Computed values

At the PET-MAD-S 1.6 (machine-learned potential) level, La2Rh [R-3m] ((0001) in-plane biaxial strain of -2.4%) shows a cell volume per atom of 31.0 Å³ per atom.

According to DFT-PBEsol, NaSrAs [F-43m] has a cell volume per atom of 30.4 Å³ per atom. Experiment gives NaSrAs (P-62m) a volume of 27.04 Å³/atom (diffraction).

According to MS1, L10 NiFe [P4/mmm] has a cell volume per atom of 11.0 Å³ per atom. As measured, it has a volume of 11.49 Å³/atom (diffraction).

According to DFT-PBEsol, SnSi5N8 [Pm] has a cell volume per atom of 11.3 Å³ per atom.

According to vdW-DF2, beta-Ga2O3 [C2/m] (-2.4% axial strain in the [100] direction) has a cell volume per atom of 11.5 Å³ per atom. Experimentally, unstrained Ga2O3 (C2/m) has a volume of 10.44 Å³/atom (273 K, diffraction).

At the DFT-r2SCAN level, Ta2NbWO6 [R3] shows a cell volume per atom of 11.3 Å³ per atom.

At the DFT-r2SCAN level, TiV2CN2 [I4mm] shows a cell volume per atom of 9.1 Å³ per atom.

At the r2SCAN+rVV10 level, TiCu2Pd [P4/mmm] shows a cell volume per atom of 13.6 Å³ per atom.

According to PET-MAD-S 1.6 (machine-learned potential), InAl2GaAsBi3 [Pm] (at 1 GPa) has a cell volume per atom of 30.4 Å³ per atom.

At the PET-OMAD-S (machine-learned potential) level, pyrite-type RuTe2 (at 3 GPa) shows a cell volume per atom of 21.3 Å³ per atom. In experiments on RuTe2 (Pa-3) at ambient pressure, the volume is 21.75 Å³/atom (diffraction).

According to OFR2, TaPt2 [Cmcm] has a cell volume per atom of 15.9 Å³ per atom. In the lab, TaPt2 (Cmcm) shows a volume of 15.90 Å³/atom (diffraction).

According to DFT-r2SCAN, InSb [Cmcm] ((010) in-plane biaxial strain of +3.6%) has a cell volume per atom of 30.3 Å³ per atom. Experiment gives unstrained InSb (F-43m) a volume of 34.12 Å³/atom (diffraction).

At the SCAN level, RuPtP [F-43m] shows a cell volume per atom of 14.1 Å³ per atom.

According to r2SCAN+SOC, Rb2PdS2 [Immm] (-0.5% axial strain in the [100] direction) has a cell volume per atom of 26.4 Å³ per atom.

According to DFT-r2SCAN, In2Sc2Ni [Fmmm] (remark: doubtful: the k-mesh, or the interpolation on it, may be too coarse) has a cell volume per atom of 20.3 Å³ per atom.

At the OFR2 level, YZn2Ga2 [Fmmm] shows a cell volume per atom of 17.4 Å³ per atom.

At the DFT-PBEsol level, SrCaMg4Si2Sn2 [Amm2] shows a cell volume per atom of 24.2 Å³ per atom.

At the r2SCAN50 level, Ga3AlPSb3 [Pmm2] shows a cell volume per atom of 25.8 Å³ per atom.

At the DFT-HSE06 level, Li2ZnGeSe4 [I-42m] shows a cell volume per atom of 23.2 Å³ per atom. As measured, Li2ZnGeSe4 (Pc) has a volume of 23.15 Å³/atom (296 K, diffraction).

According to DFT-HSE06, SrCaAuP [F-43m] has a cell volume per atom of 24.9 Å³ per atom.

At the rigid-ion Morse (force field) level, calcium titanate-type MgAl2O4 (+1.5% axial strain in the [100] direction) shows a cell volume per atom of 8.6 Å³ per atom. Experimentally, unstrained MgAl2O4 (Fd-3m) has a volume of 9.42 Å³/atom (diffraction).

At the rVV10 level, Sb4Te3 [R-3m] (at 1.5 GPa) shows a cell volume per atom of 32.6 Å³ per atom.

At the MACE-MPA-0 (machine-learned potential) level, Cs3AgBr2 [I4/mmm] shows a cell volume per atom of 52.8 Å³ per atom.

According to r2SCAN+SOC, Sc6AlGaSi4 [C2/m] has a cell volume per atom of 18.7 Å³ per atom.